Sc6WO12 (space group R-3) was studied in HSE06 hybrid DFT, where its lattice constant a equals 9.256 Å, its c equals 8.738 Å, its mass density equals 4.960 g/cc, its mean nearest-neighbour distance equals 1.994 Å, its shortest O nearest-neighbour distance equals 1.916 Å and its largest O–ligand distance in the first coordination shell equals 2.216 Å. In experiments on it, a = 9.321, c = 8.82 Å (diffraction).

Within r2SCAN meta-GGA, ordered Cd0.4Zn0.6Se0.2S0.2Te0.6 (space group Cm) (ordered Cm structure with 67% unlike-atom pairs) is found to have a lattice constant a of 35.25 Å, a lattice constant b of 4.288 Å, a c of 7.417 Å, a mass density of 5.432 g/cc, a mean nearest-neighbour distance of 2.566 Å and a conventional-cell β of 94.10 °.